First-principles data

Calculations on Be2Ge2AsP3 (space group C2) with hybrid DFT (HSE06) yield a κ_ph at room temperature along the most thermally conductive direction, from the BTE at the HSE06 level of 59.07 W/(m K) and an increase in lattice thermal conductivity on isotopic purification at room temperature (HSE06) of 12.7 %.
With DFT (r2SCAN), we obtain for a CaNiZn(11-20) slab (space group P-62m) (NM calculation) a surface energy of 1.0 J/m2.
With DFT (r2SCAN), we obtain for a BiMoO4(1 1 1) slab (space group Cmcm) a vacuum work function of 4.9 eV.
Calculations on Hf3Ru2 (space group P4/mmm) with DFT (r2SCAN) yield a volume of 18 Å³ per atom.
With DFT (r2SCAN), we obtain for Pd8In2As (space group P4/mmm) an E_f of -0.5 eV per atom.
Calculations on a CsBaBr3(12-32) slab (space group R3c) with r2SCAN+rVV10 yield a surface energy of 0.3 J/m2.
With DFT (r2SCAN), we obtain for Y5AsS4 (space group I4/m) a theoretical energy gap of 0.0 eV.
Calculations on FeCo3Ge (space group Cmcm) with DFT (r2SCAN) yield a ρ of 8.86 g/cm^3, an energy relative to the most stable decomposition products of 36 meV/atom, a cohesive energy of 4.66 eV per atom and a D(E_F) of 0.50 per eV per atom.
Calculations on a Zr2Se3(02-21) slab (space group R-3) with DFT (r2SCAN) yield a vacuum work function of 4.4 eV.
With hybrid DFT (HSE06), we obtain for Sr3Se2S (space group Cc) a theoretical minimum direct energy gap of 3.71 eV.
With DFT (r2SCAN), we obtain for CaHfO3 (calcium hafnium oxide) (space group Cmcm) an E_f of -3.6 eV per atom. Experiment gives CaHfO3 (Pnma) a formation enthalpy of -433 kcal/mol (298 K).
With DFT (r2SCAN), we obtain for Ba (space group Im-3m) a volume of 65 Å³ per atom. Experiment gives it a volume of 63.44 Å³/atom (300 K, diffraction).
Calculations on CoIn6O12 (space group R-3) with DFT (r2SCAN) yield a ρ of 6.94 g/cm^3, an energy relative to the most stable decomposition products of 137 meV/atom and a cohesive energy of 4.30 eV per atom.
With DFT (r2SCAN), we obtain for Ca2ScMn6Si6 (space group I4/mmm) a hyperbolic window width ΔE of 0.00 eV, a C* value in CIELAB colour space of 6, a L* value of 77.2, a redness (a*) of 0.00, a b* (yellowness/blueness) of 6 and a lowest of the three principal plasma energies of 1.31 eV.
With DFT (r2SCAN), we obtain for Ca3Al4Si6 (space group P-3m1) a shear modulus μ of 44 GPa and a Young's modulus of 107 GPa.
With r2SCAN+rVV10, we obtain for CsKAg2Te2 (space group P-3m1) an E_f of -0.8 eV per atom.
Calculations on antiperovskite La3AlN with DFT (r2SCAN) yield a ratio of the second-largest to the largest principal plasma energy of 1, a planar-surface α_s of 45 %, a daylight transmittance at a film thickness of 10 nm of 32 %, a LSPR quality factor −ε′/ε″ (λ = 633 nm) of 0.48, an optical reflectivity at a wavelength of 633 nm of 63 % and a polarization contrast in reflectance at 633 nm of 0 points.
Calculations on ErCrTeO6 (space group P-31c) with r2SCAN+U yield a ρ of 6.78 g/cm^3 and an energy relative to the most stable decomposition products of -10 meV/atom.
Calculations on Ti2S (space group Pnnm) (anion: S) with DFT (r2SCAN) yield a hydrolysis energy (forming H2S) of -1.85 eV per H₂O.
With r2SCANh, we obtain for Lu2W3O12 (space group Pbcn) a high-frequency dielectric constant of 2.66.
With r2SCAN+U, we obtain for Ca2La8Cr5Ti5O30 (space group P-1) a theoretical energy gap of 0.4 eV.
With DFT (r2SCAN), we obtain for a TbPtIn(10-11) slab (space group P-62m) a surface energy of 1.3 J/m2.
Calculations on the (10-14) surface of CaCdO2 (space group R-3m) with DFT (r2SCAN) yield an ionization energy of 4.6 eV.
With hybrid DFT (HSE06), we obtain for RaSn3O4 (space group P-62c) a theoretical energy gap of 2.6 eV.
Calculations on AlSiO3 (space group P-31m) with DFT (r2SCAN) yield a phonon thermal conductivity κ_ph in the direction where it is highest, from the Boltzmann equation with r2SCAN at room temperature of 68.60 W/(m K).
With r2SCAN, at 300 K with vibrations, we obtain for V2GaC MAX phase a vibrationally corrected r²SCAN volume at room temperature of 11.89 Å³ per atom.
With DFT (r2SCAN), we obtain for an AgScSe2(01-12) slab (space group P3m1) a surface energy of 0.4 J/m2.
Calculations on Ca3Ga2O6 (space group I4/mmm) with r2SCAN+rVV10 yield a volume of 12 Å³ per atom.
Calculations on YSc2S3 (space group P-3m1) with DFT (r2SCAN) yield a ρ of 4.05 g/cm^3, an energy relative to the most stable decomposition products of 22 meV/atom, a cohesive energy of 5.64 eV per atom and a D(E_F) of 0.49 per eV per atom.
With r2SCAN+rVV10, we obtain for InGa2Te3 (space group C2/m) a phonon thermal conductivity κ_ph in the direction where it is highest, from the Boltzmann equation with r2SCAN at room temperature of 7.65 W/(m K).
Calculations on Cd3Te2S (space group Cc) (temperature: 600, bands: hse06, carriers: electrons, doping: 19) with perturbation theory (r2SCAN) yield an ε_∞ used in AMSET of 7.0.
With a learned potential, quasi-harmonic to first order, on a structure that the potential relaxed and DFT didn't, we obtain for GaTi4N3 (space group P63/mmc) an axial thermal expansivity (1/c)(dc/dT) at room temperature from an ML potential of 7.1 ppm/°C.